alpha-tellurium dioxide (space group No. 92) by SevenNet-0 (machine-learned potential) → V/N 15.8 Å³ per atom [measured: volume 14.66 Å³/atom (diffraction)]
2H-WTe2 (space group P63/mmc) by r²SCAN+rVV10 → V/N 25.8 Å³ per atom
cubic BaBrI (space group No. 216) by MACE-MPA-0+D3(BJ) (machine-learned potential) → V/N 42.3 Å³ per atom
tetragonal ordered AlP₀.₅As₀.₅ (space group No. 115), -1% strain applied along the [110] axis by DFT-PBE → V/N 22.1 Å³ per atom
hexagonal Co₂OS (space group No. 187), P = 10 GPa by DFT-PBEsol → ΔV/V_0 -4.041 %
orthorhombic CuPt (space group No. 59) by DFT-PBE → density of states N(E) averaged over approximately E_F ± 0.2 eV 0.790 states/eV per atom, mean carrier speed at the Fermi energy 3.583 10⁵ m/s
rhombohedral Mg₂O₆SiTi (space group No. 146) by rigid-ion Morse (force field) → isotropic shear modulus μ (Hill approximation) 79.05 GPa, Hill Young's modulus E_H 206.4 GPa, single-crystal elastic constant C11 347.4 GPa, single-crystal elastic constant C12 148.1 GPa, single-crystal elastic constant C13 80.38 GPa, single-crystal elastic constant C33 299.1 GPa
hexagonal carbon dioxide (space group No. 180), P = 6 GPa by DFT-PBE (remark: doubtful) → calculated band-gap energy 6.33 eV
trigonal AgSn (space group No. 156) by PET-OMAD-S (machine-learned potential) → E_f 0.07 eV/atom
cubic Cs₂CuI₆Sc (space group No. 225) by DFT-PBE → V/N 39.9 Å³ per atom
gallium telluride, 2D slab, uniaxial strain of +1.5% in the sheet plane, transverse to the shortest primitive vector by WC → electron band mass 0.28 m_0
orthorhombic BiSbSeTe₂ (space group No. 44), +2.25% strain applied along the [100] axis by DFT-PBE → longest Sb bond length in the first coordination shell 3.338 Å, average strain perpendicular to the loading direction -1.049 %
LiScTa (space group P63/mmc) by DFT-PBE → V/N 18.7 Å³ per atom
Ni6GaBi (space group Pmm2) by PET-OMat-S (machine-learned potential) → V/N 12.7 Å³ per atom
HfZrO4 (space group Cmmm), at 8 GPa by DFT-PBEsol → a-axis lattice constant 6.735 Å, lattice parameter b 6.747 Å, lattice parameter c 3.199 Å, calculated density 7.625 g cm⁻³, mean distance to the closest neighbouring atom 2.055 Å, d_min(O–first shell) 2.044 Å
hcp nickel by EAM (force field) → single-crystal elastic constant C44 55.40 GPa, Hill-averaged Poisson ratio 0.297, polycrystalline longitudinal sound velocity 5.357 km s⁻¹, S-wave velocity of the polycrystalline material 2.876 km s⁻¹, Debye characteristic temperature from elastic data 430.0 K [measured: Ni (Fm-3m): longitudinal speed of sound 5.6 km/s (isotropic), transverse speed of sound 3 km/s (approximate); Ni (fcc, Fm-3m): Debye temperature 450 K; Ni (phase not stated): Poisson's ratio 0.31 (commercially pure, 99.5% Ni)]